[DFT (r2SCAN)] Sc2MgTiB4N2 [R3m]: bulk modulus K = 194 GPa
[DFT (r2SCAN)] hexagonal YGa2 [P6/mmm]: bulk modulus K = 82 GPa
[DFT (r2SCAN)] tetragonal GeSi2P4 [I-42m]: bulk modulus K = 66 GPa
[r²SCAN+U] monoclinic tungsten dioxide: bulk modulus K = 243 GPa
[r²SCAN+rVV10] orthorhombic Sb4SeS5 [Pmn2_1]: bulk modulus K = 29 GPa
[DFT (r2SCAN)] In6IrO12 [R-3]: bulk modulus K = 170 GPa
[DFT (r2SCAN)] rhombohedral La2ZnGaSiAsO2 [R3m]: bulk modulus K = 87 GPa
[DFT (r2SCAN)] trigonal Nb5C4N [P-3m1]: bulk modulus K = 313 GPa
[r²SCAN+rVV10] RbMnP [P4/nmm]: bulk modulus K = 29 GPa
[DFT (r2SCAN)] tetragonal ZnAl2GeN4 [I-4]: bulk modulus K = 201 GPa
[r²SCAN+rVV10] tetragonal SnBi4Sb4Se [I4]: bulk modulus K = 42 GPa
[r²SCAN+U] AlVWO6 [Pbcn]: bulk modulus K = 228 GPa
[DFT (r2SCAN)] monoclinic LiSc2O3 [C2/m]: bulk modulus K = 127 GPa
[DFT (r2SCAN)] cubic La4PdTe4 [P-43m], ISPIN = 1: bulk modulus K = 55 GPa
[r²SCAN+rVV10] hexagonal beryllium selenide [P6_3/mmc]: bulk modulus K = 94 GPa [lab value: BeSe (zincblende, F-43m): bulk modulus = 92 GPa]
[r²SCAN+rVV10] rhombohedral iron oxyhydroxide [R3m]: bulk modulus K = 100 GPa [lab value: FeO(OH) (goethite, Pnma): bulk modulus = 126 GPa (298 K, second-order Birch-Murnaghan fit, K' fixed at 4, 0-32 GPa, high-pressure X-ray diffraction)]
[r²SCAN+rVV10] RbTlMn3Te4 [Pbam]: bulk modulus K = 24 GPa
[r²SCAN+rVV10] orthorhombic Be5ZnAs2Se3 [Imm2]: bulk modulus K = 81 GPa
[r²SCAN+rVV10] rhombohedral Cd4SeS3 [R3m]: bulk modulus K = 60 GPa
[DFT (r2SCAN)] hexagonal Cs3Pt3In5 [P-6m2]: bulk modulus K = 13 GPa
[r²SCAN+rVV10] Zr6TeS17 [Pm]: bulk modulus K = 40 GPa
[DFT (r2SCAN)] orthorhombic Zr3GeN [Cmcm]: bulk modulus K = 166 GPa
[r²SCAN+U] triclinic Tm2Cu(SO4)2(TeO3)2 [P-1]: bulk modulus K = 61 GPa
[DFT (r2SCAN)] CsGaP [Immm]: bulk modulus K = 16 GPa
[r²SCAN+D4] triclinic Y2Hg9Ge4F24 [P-1]: bulk modulus K = 30 GPa
[DFT (r2SCAN)] tetragonal NaPd3Hg5 [P4/nmm]: bulk modulus K = 59 GPa
[r²SCAN+rVV10] rhombohedral Li2Mg2S3 [R-3m]: bulk modulus K = 65 GPa
[DFT (r2SCAN)] Sr2AgSc2Ge2VO12 [C2/c]: bulk modulus K = 105 GPa
[r²SCAN+U] LiNiPO4 [Pnma]: bulk modulus K = 111 GPa [lab value: bulk modulus = 94 GPa (powder, synchrotron XRD in a diamond anvil cell to 39.7 GPa)]
[DFT (r2SCAN)] monoclinic Ca2TaNbO4F2 [Pm]: bulk modulus K = 141 GPa
[DFT (r2SCAN)] tetragonal Sc3Hf3Os4Ir2 [P4/mmm]: bulk modulus K = 207 GPa
[r²SCAN+D4] rhombohedral GaSiAsSe [R3m]: bulk modulus K = 33 GPa